formula & symmetry & system & functional & remark & bulk modulus [GPa] & experiment \\
\hline
hafnium tin carbide MAX phase & - & - & HSE06 & - & 148 & bulk modulus = 169 GPa (MAX phase) \\
211 MAX phase Nb2AlC & - & - & MS2 & - & 185 & bulk modulus = 208 GPa (powder, synchrotron X-ray diffraction in diamond-anvil cell) \\
cubic barium zirconate & Pm-3m, cubic & - & PBEsol & - & 163 & - \\
scheelite zirconium germanate & - & r2SCAN-optimized structure & AFQMC, under hydrostatic pressure & in a supercell of 12 atoms, carried to the infinite crystal by the RPA & 240 & bulk modulus = 238 GPa (high-pressure angle-dispersive powder X-ray diffraction) \\
dhcp La & P63/mmc & - & PBE+D3 & - & 26 & bulk modulus = 27.9 GPa (4-layer polytype, CRC handbook value) \\
sillenite Bi12TiO20 & - & - & r2SCAN0 & - & 65 & - \\
wulfenite (PbMoO4) & I41/a & - & PBE+U & - & 65 & bulk modulus = 72.4 GPa (wulfenite, single crystal, 298 K, adiabatic) \\
cubic perovskite potassium magnesium fluoride & - & - & RPBE & - & 57 & bulk modulus = 75.11 GPa (cubic perovskite, 293 K, adiabatic, from single-crystal elastic constants, ultrasonic pulse) \\